Simulation summary

Calculations on LiTlSiF6 (P312) with r²SCAN yield a mean atomic volume of 14.6 Å³/atom.

With r²SCAN, we obtain for SrHgRuO5 (strontium mercury ruthenium oxide) (P63/m, #176) a mean atomic volume of 14.6 Å³/atom.

With r²SCAN, we obtain for intermetallic La2Ir3Al9 (C2/c, #15) a mean atomic volume of 17.5 Å³/atom.

Calculations on ScPd14Te (scandium palladium telluride) (P4/mmm, #123) with r²SCAN yield a mean atomic volume of 15.5 Å³/atom.

With r²SCAN, we obtain for Ce(CN2)Cl (P21/m) a mean atomic volume of 15.7 Å³/atom.

With r²SCAN, we obtain for intermetallic TaNb2In (P4/mmm, #123) a mean atomic volume of 18.8 Å³/atom.

Calculations on CrO6PoSc (P-31c, #163) with r²SCAN yield a mean atomic volume of 11.8 Å³/atom.

With r²SCAN+rVV10, we obtain for C8H18Cl2Cu2S2 (P21/c, #14) a mean atomic volume of 9.3 Å³/atom. Measurements on it find a volume of 9.74 Å³/atom (137 K, diffraction).

Calculations on intermetallic MgPd5Ga (P4/mmm, #123) with r²SCAN yield a mean atomic volume of 15.8 Å³/atom.

Calculations on intermetallic Ba6RhPdAg2 (P21/c, #14) with r²SCAN yield a mean atomic volume of 40.0 Å³/atom.

With r²SCAN, we obtain for Sr4AlGe3 (strontium aluminum germanide) (Pmm2, #25) a mean atomic volume of 29.9 Å³/atom.

With r²SCAN+U, we obtain for ordered Sr0.75Ca0.25CuO2 (Pmmm, #47) a mean atomic volume of 12.8 Å³/atom.

With r²SCAN, we obtain for intermetallic La2IrPt4Ga3 (P-4m2, #115) a mean atomic volume of 19.3 Å³/atom.

With r²SCAN, we obtain for Y2Pd2Ge (yttrium palladium germanide) (C2/c, #15) a mean atomic volume of 20.3 Å³/atom.

Calculations on intermetallic Eu2NiPdGa4 (Amm2, #38) with r²SCAN yield a mean atomic volume of 19.7 Å³/atom.

Calculations on intermetallic Ta4Co5 (I4/mmm, #139) with r²SCAN yield a mean atomic volume of 13.8 Å³/atom.